Simulation summary

GGA-PBEsol gives a freestanding sheet of 2H-MoTe2 (P6_3/mmc) (1 layer) an ionization potential of 4.94 eV. When MoTe2 (P63/mmc) is measured, the ionisation energy is 4.9 eV ((0001) face, photoemission).

LDA predicts that a freestanding sheet of ordered W0.5Mo0.5Se2 (C2/m) (1 layer) has an ionization potential of 5.62 eV.

GGA-PBEsol gives a (100)-oriented surface of yttrium niobium oxide (YNbO4) (P2_1) (5.2 Å film) an ionization potential of 6.93 eV.

HSE06@PBE gives a (0001)-oriented surface of corundum-type Ga2O3 (4.5 Å film) an ionization potential of 7.47 eV.

WC predicts that a freestanding sheet of BiSbSeSTe has an ionization potential of 5.85 eV.

vdW-DF2 predicts that a freestanding sheet of BAs (P-6m2) (2 layers) (remark: doubtful) has an ionization potential of 5.21 eV.

GGA-PBEsol gives a film, in (10-10) orientation, of SiO2 (about 7 Å thick, with Se for the outermost O) an ionization potential of 6.11 eV.

PBE+D3(BJ) predicts that a sheet of MgSn5O6 (Cm) (2 layers) (remark: doubtful) has an ionization potential of 4.81 eV.

GGA-PBEsol gives a (001)-oriented surface of altaite (PbTe) (12.9 Å film) an ionization potential of 4.57 eV. In the lab, PbTe (Fm-3m) shows an ionisation energy of 5 eV (photoemission threshold).

PBE+D3 gives a (11-20)-oriented surface of ordered In0.8Ga0.2P0.4As0.6 (R3m) (8.4 Å film) an ionization potential of 5.03 eV.

HSE06@PBE predicts that the (110) surface of zinc-blende SiGe (F-43m) (9.9 Å film, hydrogen-capped) has an ionization potential of 4.91 eV.

GGA-PBE predicts that a (110)-oriented surface of zinc-blende ZnO (8.2 Å film) has an ionization potential of 5.96 eV. In experiments on ZnO (P63mc), the ionisation energy is 7.82 eV (photoemission threshold).

rev-vdW-DF2 predicts that a freestanding sheet of WSSe (Imm2) (2 layers) has an ionization potential of 5.11 eV.

MS2 gives a (110)-oriented surface of chalcopyrite CuInSe2 (8.2 Å film) an ionization potential of 5.09 eV. Measurements on CuInSe2 (I-42d) find an ionisation energy of 5.65 eV (single crystal, (011) face, photoelectron spectroscopy).

GGA-PBEsol predicts that a (001)-oriented surface of monoclinic GaAlO3 (C2/m) (16.7 Å film) has an ionization potential of 6.69 eV.

r²SCAN predicts that a (110)-oriented surface of hafnium tin sulfide (HfSnS4) (Imma) (10.3 Å film) has an ionization potential of 6.46 eV.

HSE predicts that a film, in (110) orientation, of ordered Ga0.5Al0.5N (about 8 Å thick ({100} on the underlying cubic axes)) has an ionization potential of 4.82 eV.

GGA-PBE gives the (100) surface of Pb4SSe2Te (C2/m) (21.3 Å film) an ionization potential of 5.06 eV.

rev-vdW-DF2 gives a freestanding sheet of rhombohedral GeSe (1 layer) (remark: doubtful) an ionization potential of 5.76 eV. As measured, GeSe (orthorhombic (GeS-type, Pnma)) has an ionisation energy of 5.47 eV (photoemission).

GGA-PBEsol predicts that a (010)-oriented surface of GeSi5 (Imm2) (17.4 Å film, hydrogen-capped) has an ionization potential of 4.51 eV.

BLYP gives a (110)-oriented surface of Ge (16.1 Å film, hydrogen-capped) an ionization potential of 4.12 eV.

r²SCAN gives a (010)-oriented surface of ordered YGa0.5Al0.5N2 (Cm) (3.5 Å film) an ionization potential of 3.84 eV.

WC predicts that a (11-20)-oriented surface of yttrium aluminum oxide (YAlO3) (R-3c) (8.0 Å film) has an ionization potential of 6.34 eV.

optB88-vdW gives a sheet of Ge2SSe (P21/m) (2 layers) an ionization potential of 4.93 eV. Measurements on Ge2SSe (alloy, Pnma) find an ionisation energy of 5.6 eV (XPS).

GGA-PBEsol predicts that a (110)-oriented surface of thortveitite-type Sc2Si2O7 (5.1 Å film) has an ionization potential of 6.99 eV.

GGA-PBEsol predicts that a (11-20)-oriented surface of In2GaSbAs2 (P3m1) (6.5 Å film) has an ionization potential of 4.85 eV.

LDA gives a freestanding sheet of MoSeTe (P6_3mc) (3 layers) (remark: doubtful) an ionization potential of 5.74 eV.

GGA-PBEsol gives the (100) surface of HfO2 (Pca21) (7.8 Å film) an ionization potential of 7.24 eV.

HSE06@PBE gives a freestanding sheet of ordered MoS1.5Se0.5 (Pmn2_1) (1 layer) (remark: doubtful) an ionization potential of 6.09 eV.

r2SCAN+D3(BJ) predicts that a (11-20)-oriented surface of GaAl2PAs2 (P3m1) (5.9 Å film) has an ionization potential of 5.60 eV.

GGA-PBEsol predicts that a film, in (010) orientation, of ordered In0.5Al0.5N (about 12 Å thick (on the ordered crystal's own axes), with Sc for the outermost In) has an ionization potential of 3.61 eV.

HSE predicts that a (110)-oriented surface of GeSe2 (I-42d) (8.5 Å film) has an ionization potential of 6.81 eV.